First-principles data

SevenNet-0 (machine-learned potential) run on IrPtAl2 (P4/mmm, no. 123), ε_biax = +1% in the (001) plane finished: wavenumber of the lowest-lying optical phonon at the Brillouin zone centre (negative if imaginary) = 14.27 cm^-1
GGA-PBE run on TaNb2N3 (Cm) finished: G_Hill = 238.8 GPa, VRH Young's modulus = 573.9 GPa, νH = 0.202, polycrystalline longitudinal sound velocity = 7.862 km s⁻¹, transverse sound velocity vt of the polycrystalline aggregate = 4.807 km s⁻¹
DFT-LDA run on hexagonal pentatitanium trisilicide finished: DOS within ~0.4 eV of EF = 0.674 states/eV per atom
rev-vdW-DF2 run on Sn2Cd2SeTe3 (Pmm2, no. 25), -1.2% strain applied along the [001] axis finished: longest Sn–neighbour distance in the first coordination sphere = 3.176 Å, mean transverse normal strain = 0.340 %
GGA-PBE run on ordered Hf0.5Ti0.5Si (Pmc2_1, no. 26), ε_biax = -0.75% in the (001) plane finished: longest Ti–neighbour distance in the first coordination sphere = 2.822 Å, (001) out-of-plane strain = 0.667 %
GGA-PBE run on KMoS2 (P-1, no. 2), +2% strain applied along the [100] axis finished: cell volume per atom = 20.2 Å^3/atom
revPBE run on V2O5, sheet, -0.75% biaxial strain in its plane finished: theoretical Eg (direct) = 1.798 eV
r²SCAN run on VSi3 (Pm-3n), on the lattice of VGe3 finished: theoretical band gap = 0.00 eV
PBE+D3(BJ) run on carbon (Fd-3m, no. 227), under +1.8% shear between [110] and [001] finished: E_strain = 3.293 meV/atom, shear stress = 10.22 GPa
HSE run on ordered In0.75Sc0.25N (P3m1, no. 156) finished: theoretical band gap = 1.38 eV
AM05 run on bcc elemental lithium finished: cell volume per atom = 20.2 Å^3/atom; vs experimental value: volume = 21.05 Å³/atom (20 K, diffraction)
GGA-PBEsol run on Zn2GeSiN4 (Pc, no. 7), +1% strain applied along the [001] axis finished: mh* (harmonic average over directions) = 0.718 m_e, E_strain = 0.896 meV/atom, σ (uniaxial, tension positive) = 2.825 GPa
GGA-PBEsol run on Ge9SnSi2 (Cm), +1.5% uniaxial strain along [010] finished: E_strain = 1.918 meV/atom, σ (uniaxial, tension positive) = 1.784 GPa
rev-vdW-DF2 run on Sn2Ge2Se3Te (Pm, no. 6) finished: cell volume per atom = 26.9 Å^3/atom
DFT-LDA run on TiMoN2 (P-3m1) finished: cell volume per atom = 9.4 Å^3/atom
GGA-PBE run on ordered WS1.5Se0.5 (P3m1, no. 156) (remark: doubtful: it includes the strain energy of another functional's geometry) finished: formation energy from the elements = -0.79 eV/atom